Fe$_2$Mn$_5$S$_8$ [#119] by DFT-r2SCAN → volume per atom 21.1 Å³/atom
B$_4$H$_4$S$_6$ [#1] by r2SCAN+D4 → volume per atom 18.7 Å³/atom
CuGaS$_4$Zn$_2$ [#31] by DFT-r2SCAN → volume per atom 19.1 Å³/atom [measured: CuGaS4Zn2 (I-42m): volume 19.03 Å³/atom (299 K, diffraction)]
LiMoNbO$_6$ [#113] by DFT-r2SCAN → volume per atom 11.2 Å³/atom
hafnium dioxide (HfO$_2$) [#164] by DFT-PBE → volume per atom 17.5 Å³/atom [measured: HfO2 (P21/c): volume 11.53 Å³/atom (diffraction)]
AuIn$_2$Yb [#63] by DFT-PBE → volume per atom 24.1 Å³/atom [measured: volume 23.16 Å³/atom (diffraction)]
CrO$_4$Sr$_2$ [#227] by r2SCAN+U → volume per atom 15.0 Å³/atom [measured: CrO4Sr2 (Pna21): volume 14.80 Å³/atom (diffraction)]
Cu$_3$Li$_3$O$_8$V$_2$ [#6] by DFT-r2SCAN → volume per atom 11.0 Å³/atom
Rh$_3$Sn [#139] by DFT-PBE → volume per atom 15.5 Å³/atom
SrMnPt2(CN)4 [C2/m] by DFT-r2SCAN → volume per atom 16.5 Å³/atom
TaV2C2 [P63/mmc], no spin by DFT-r2SCAN → volume per atom 11.1 Å³/atom
LiRh [Pm-3m] by DFT-r2SCAN → volume per atom 12.0 Å³/atom
B$_4$MgOs$_4$Y [#22], no spin by DFT-r2SCAN → volume per atom 14.2 Å³/atom
AgAuBr$_4$ [#15] by r2SCAN+rVV10 → volume per atom 27.7 Å³/atom
CoK$_2$O$_4$Si [#82] by DFT-r2SCAN → volume per atom 14.3 Å³/atom
SrMn4Sb5 [P-6m2] by DFT-r2SCAN → volume per atom 24.4 Å³/atom
barium thorium oxide (BaThO$_3$) [#62] by DFT-r2SCAN → volume per atom 18.3 Å³/atom [measured: BaThO3 (Pm-3m): volume 17.98 Å³/atom (diffraction)]
BSi$_2$Te$_6$Tl [#1] by r2SCAN+rVV10 → volume per atom 30.5 Å³/atom
O$_8$Sm$_2$Sr$_5$ [#164] by DFT-r2SCAN → volume per atom 17.3 Å³/atom
CsAlTi2O6 [C2/m] by r2SCAN+rVV10 → volume per atom 13.8 Å³/atom
CsF$_6$MoPd [#74] by r2SCAN+U → volume per atom 18.0 Å³/atom
GaSb$_2$Sm [#20] by DFT-r2SCAN → volume per atom 26.2 Å³/atom [measured: volume 25.77 Å³/atom (295 K, diffraction)]
MnO$_4$V [#8] by r2SCAN+U → volume per atom 10.5 Å³/atom
CoNbSn half-Heusler by DFT-PBE → volume per atom 17.7 Å³/atom [measured: volume 17.53 Å³/atom (diffraction)]
CaCu5-type LaCo5 [P6/mmm] by DFT-r2SCAN → volume per atom 14.8 Å³/atom [measured: volume 14.96 Å³/atom (diffraction)]
K5Fe3Cl12 [Fmm2] by r2SCAN+U+rVV10 → volume per atom 27.3 Å³/atom
BRh$_2$ [#62] by DFT-r2SCAN → volume per atom 11.5 Å³/atom
NO$_5$RbTi$_3$ [#12] by r2SCAN+rVV10 → volume per atom 13.7 Å³/atom
Cl$_4$CrLi$_2$ [#43] by r2SCAN+U → volume per atom 21.4 Å³/atom [measured: Cl4CrLi2 (C2/c): volume 20.39 Å³/atom (diffraction)]
CaCu$_6$O$_8$ [#225] by DFT-r2SCAN → volume per atom 12.8 Å³/atom
Br$_2$CCu$_2$O$_3$ [#13] by r2SCAN+rVV10 → volume per atom 15.6 Å³/atom
CsPPbS$_4$ [#62] by DFT-r2SCAN → volume per atom 28.9 Å³/atom [measured: volume 28.09 Å³/atom (293 K, diffraction)]